InNi2Ag3 (P-6m2, #187), +1% biaxial strain in the (0001) plane
functional: DFT-PBEsol
atomic volume: 15.5 Å^3/atom

anatase HfO2 (I4_1/amd, #141), at 9 GPa
functional: PET-OMAD-S (machine-learned potential)
atomic volume: 13.2 Å^3/atom
lab value: HfO2 (P21/c) at ambient pressure: volume 11.53 Å³/atom (diffraction)

γ-ZnCl2
functional: r2SCAN+D3(BJ)
atomic volume: 23.5 Å^3/atom
lab value: ZnCl2 (P21/c): volume 25.10 Å³/atom (diffraction)

ZrZn4N2As2 (P4/mmm, #123)
functional: r2SCAN+SOC
atomic volume: 15.4 Å^3/atom

AgW3 (P2/m, #10), at 2.5 GPa
functional: rev-vdW-DF2
atomic volume: 16.1 Å^3/atom

cubic TiSrO3
functional: RPBE
atomic volume: 12.5 Å^3/atom
lab value: volume 11.91 Å³/atom (diffraction)

PtIrGeSi (Pm, #6), +1.2% biaxial strain in the (001) plane
functional: PET-OMAD-S (machine-learned potential)
atomic volume: 15.2 Å^3/atom

WZ GaAs
functional: Tersoff (force field)
atomic volume: 22.6 Å^3/atom
lab value: GaAs (F-43m): volume 22.59 Å³/atom (diffraction)